formula	symmetry	case	theory	remark	result	experiment
Bi1 F6 In1	No. 148	-	r2SCAN meta-GGA	doubtful	average electron effective mass 0.66 m_0	-
(100)-oriented C2 Hf4 N3 Zr1 surface	No. 12	18.6 Å thick layer	HSE06 hybrid DFT	-	WF 3.78 eV	-
(100)-oriented Ca1 Ga2 Ni2 surface	No. 129	8.2 Å thick layer	mBEEF	doubtful: it includes the strain energy of another functional's geometry	E_surf 1.22 J/m^2	-
MnFePd4Al8	P2/m	-	LAK	-	net spin moment 0.30 μB/atom	-
alpha-NbPd3	-	Sc_{Pd} center (site 1 of 2), 1 out of 27	r2SCAN meta-GGA	-	mean density of states in a window of roughly ±0.4 eV centred on EF 0.537 states/eV per atom	-
Y3Cu4Zn2	C2/m	(110) surface, 15.5 Å film	DFT (PBEsol)	-	WF 3.62 eV	-
Ca1 F4 Mg1	No. 15	neutral Cu_{i} center, 24-atom supercell, referenced to the pure elements	MACE-MPA-0 (machine-learned potential)	-	defect formation enthalpy ΔHf 4.32 eV	-
B1 C1 Ru1	No. 38	-	DFT (PBEsol)	doubtful: the cell and its end members may not have kept one structure	formation energy referenced to the Pmmn phases of RuB2 and RuC2 94.60 meV/atom	-
Ru1 Sn2	No. 140	-	r2SCAN meta-GGA	-	a-axis lattice constant 6.378 Å; c lattice constant 5.776 Å	a = 6.389, c = 5.693 Å (diffraction)
(11-20)-oriented Al2 C2 Ta3 Zr1 surface	No. 156	7.8 Å thick layer	HSE06 hybrid DFT	-	computed band gap Eg 0.00 eV	-
Ga1 In1 Se3	No. 12	Al_{Ga} center, 1 out of 6	OFR2	-	computed largest gap near EF 0.849 eV; computed E_gap (HOMO-LUMO) 0.849 eV	-
Ag1 Al1 Au4 Mg2	No. 166	neutral Mg_{Al} center, 32-atom supercell, referenced to the pure elements	DFT-LDA	doubtful: it includes the strain energy of another functional's geometry	defect formation enthalpy ΔHf -0.30 eV	-